[LDA] FeB (iron monoboride) in Pnma: volume = 7.5 Å3/atom [experiment: volume = 8.23 Å³/atom (300 K, diffraction)]